AgMg2AlTe4 in I-42m was studied in HSE06, where its calculated band gap equals 2.68 eV. Within HSE06, Li5AlO4 in Pbca is found to have a calculated band gap of 6.60 eV. Within HSE06, Ca3MgTe4 in Cmmm is found to have a calculated band gap of 2.23 eV. ordered MgSn0.5Ge0.5P2 in I-4 was studied in evGW0, where its calculated band gap equals 2.53 eV. Fe3NiAs4 in Pm was studied in r2SCAN, where its calculated band gap equals 0.00 eV. pyrochlore La2Hf2O7 was studied in evGW0, where its calculated band gap equals 6.88 eV. Experiment gives La2Hf2O7 (pyrochlore, Fd-3m) an optical gap of 5.55 eV (film, indirect, annealed at 950 C, transmittance Tauc plot). Within HSE06, LaY3Sc4O12 in Pm is found to have a calculated band gap of 6.15 eV. Within HSE06, Li4TaNb3O12 in R3 is found to have a calculated band gap of 5.04 eV. When LiNb0.75Ta0.25O3 (alloy, R3c) is measured, the band gap is 4.1 eV (diffuse reflectance). Within G0W0 from HSE06 with spin-orbit coupling, wurtzite-derived Zn2SbN3 in Cmc2_1 (start: HSE06) is found to have a calculated band gap of 1.84 eV. Measurements on Zn2SbN3 (alloy, P63mc) find a band gap of 1.55 eV (film, 4.25 K, near-band-edge photoluminescence). Within r2SCAN, Ba2YCu2CoO7 in Pmmm is found to have a calculated band gap of 0.00 eV. wurtzite MgSe was studied in DD-RSH-CAM with spin-orbit coupling, where its calculated band gap equals 4.46 eV. In experiments on MgSe (zincblende, F-43m), the band gap is 4.0 eV. Sc2TiN3 in P-3m1 was studied in r2SCAN, where its calculated band gap equals 0.00 eV. Within HSE06, two-layer pseudowollastonite (CaSiO3) is found to have a calculated band gap of 6.52 eV. Within HSE06 with spin-orbit coupling, Ga2Te5 in I4/m is found to have a calculated band gap of 1.44 eV. As measured, Ga2Te5 (I4/m) has a smallest direct gap of 1.36 eV (film, optical absorption corrected for scattering). Within DD-RSH-CAM with spin-orbit coupling, CdAlSbS in Cc is found to have a calculated band gap of 1.75 eV. Within r²SCAN+U, BiCo2BP2O10 in P21/m is found to have a calculated band gap of 3.84 eV. Within HSE06, Cd3Te2Se in Cc is found to have a calculated band gap of 1.46 eV. CaF2 in Fm-3m was studied in r²SCAN0, where its calculated band gap equals 10.67 eV. In experiments on it, the band gap is 12.0 eV (298 K). LaGaTeO6 in P312 was studied in HSE06, where its calculated band gap equals 5.16 eV. 10H-ZnS was studied in HSE06, where its calculated band gap equals 3.29 eV. Measurements on ZnS (phase not stated) find a band gap of 3.8 eV (direct). AcGaN in R-3m was studied in HSE06, where its calculated band gap equals 0.00 eV. Within HSE06, BaY2Te4 in Pnma is found to have a calculated band gap of 1.44 eV. BaRh2Si9 in C2/c was studied in HSEsol, where its calculated band gap equals 0.34 eV. SrMgF4 in Cmc2_1 was studied in HSE06, where its calculated band gap equals 9.23 eV. Within DD-RSH-CAM, LiSi2N3 in Cmc2_1 is found to have a calculated band gap of 7.65 eV. Measurements on it find an optical gap of 6.4 eV (the energy of exciton creation, at an unstated temperature, by diffuse reflectance). In2Ga4O9 in P-3c1 was studied in HSE06, where its calculated band gap equals 3.75 eV. Within HSE06, ordered Cd0.8Zn0.2S in R3m is found to have a calculated band gap of 2.20 eV. Within DD-r²SCANH with spin-orbit coupling, beta-InSe is found to have a calculated band gap of 1.38 eV. When it is measured, the band gap is 1.28 eV. BrF5 in Cmc21 was studied in HSE06+D3, where its calculated band gap equals 5.80 eV. Cu2BS3 in Cmc2_1 was studied in HSE06, where its calculated band gap equals 0.00 eV. PaPdGa5 in P4/mmm was studied in r2SCAN, where its calculated band gap equals 0.00 eV. Within HSE06, CdAsP in I2_12_12_1 is found to have a calculated band gap of 1.17 eV.